Simulation summary

1. LaFe2As2 (space group P3221): PBE unit-cell parameter a 6.826 angstrom, length of lattice vector c 6.910 angstrom
2. CdZnSn2O6 (space group No. 146): r²SCAN (remark: doubtful: it includes the strain energy of another functional's geometry) formation energy from the elements -1.73 eV atom⁻¹
3. In2Ga2AlN5 (space group No. 44), +2% equibiaxial strain in (001): PBEsol unit-cell parameter a 3.349 angstrom, unit cell dimension b 16.79 angstrom, length of lattice vector c 4.575 angstrom, density 6.020 g/cm^3, average nearest-neighbor distance ⟨d_NN⟩ 1.977 angstrom, shortest Al–X distance (X in the first shell) 1.909 angstrom
4. Al3AsSb2 (space group No. 156): revTPSS m_h* (harmonic average over directions) 0.212 m0
5. CdZnO2 (space group No. 160): LDA V/N 13.5 Å^3/atom
6. Pb6SSe3Te2 (space group No. 6), under uniaxial strain of -1.5% in the [001] direction: PBEsol V/N 29.4 Å^3/atom
7. BaSrHfTiO6 (space group No. 216): r²SCAN calculated direct band gap 2.906 eV
8. KCoF3 (potassium cobalt fluoride) (space group No. 123), under uniaxial strain of -0.8% in the [110] direction: PBEsol magnetization M 0.00 μ_B/atom
9. Sc2Cl3Br3 (space group Pm): PET-MAD-S 1.6 (machine-learned potential) formation energy from the elements -2.19 eV atom⁻¹
10. Sn2S3Se (space group No. 44), under uniaxial strain of -2.4% in the [100] direction: PBEsol strain energy 3.749 meV/atom, tension-positive uniaxial stress -2.003 GPa
11. W2CSi (space group No. 166), same cell size and shape as Ta2CSi: PBEsol density of electronic states g(E) within roughly 0.2 eV on either side of the Fermi level 0.723 states/eV per atom, mean magnitude of the group velocity on the Fermi surface 3.940 10⁵ m/s
12. Co2PtNi (space group No. 12): MACE-MPA-0 (machine-learned potential) formation energy from the elements -0.03 eV atom⁻¹
13. Ga2S3 (space group P61), at 2 GPa: LDA m_h* (harmonic average over directions) 0.716 m0
14. SnSi2Ge3 (space group C222): optB88-vdW (remark: doubtful: it includes the strain energy of another functional's geometry) formation energy from the elements 0.08 eV atom⁻¹
15. SiO2 (silica) (space group No. 180), under +3.6% shear between [0001] and [11-20]: non-SCC DFTB (tight binding) strain energy 0.628 meV/atom, shear stress σ_s 0.865 GPa
16. In3GaSe3S (space group No. 156): PET-OMAD-S+D3(BJ) (machine-learned potential) V/N 25.4 Å^3/atom
17. phenacite-type germanium nitride, +1% equibiaxial strain in (0001): r2SCAN+D3(BJ) effective mass of electrons 0.25 m0
18. SrCaMoWO8 (space group No. 82), +3% equibiaxial strain in (001): PBEsol (remark: doubtful) effective mass of electrons 2.69 m0
19. MnZnS2 (space group No. 8): PBEsol density 3.921 g/cm^3, average nearest-neighbor distance ⟨d_NN⟩ 2.306 angstrom, unit-cell parameter a 6.482 angstrom, unit cell dimension b 3.813 angstrom, length of lattice vector c 6.673 angstrom, angle between the a and c axes of the conventional cell 108.7 °
20. BaHfNCl (space group No. 160): PW91 (remark: doubtful: it includes the strain energy of another functional's geometry) formation energy from the elements -1.28 eV atom⁻¹
21. 10H-silicon carbide (space group No. 156): PBE calculated direct band gap 3.345 eV; vs experiment: SiC (3C, F-43m): smallest direct gap = 6.0 eV (298 K)
22. ScAl3N4 (space group No. 221), pressure: 8 GPa: r²SCAN ε(0) 29.2; vs experiment: Sc0.25Al0.75N (alloy, wurtzite, P63mc): static permittivity = 22 (film, along c, 300 K, capacitance-voltage)
23. zinc-blende cadmium selenide: PBEsol G_VRH 15.72 GPa, Young's modulus (Voigt–Reuss–Hill average) 42.90 GPa, elastic stiffness constant C11 64.70 GPa, elastic stiffness constant C12 46.80 GPa, elastic stiffness constant C44 22.92 GPa; vs experiment: CdSe (F-43m): Young's modulus = 53 GPa (film, on GaSb (211)B substrate, nanoindentation); CdSe (P63mc): shear modulus = 15.3 GPa
24. matlockite-type SrFCl: r²SCAN unit-cell parameter a 4.128 angstrom, length of lattice vector c 6.981 angstrom, density 3.967 g/cm^3, average nearest-neighbor distance ⟨d_NN⟩ 2.697 angstrom; vs experiment: a = 4.126, c = 6.958 Å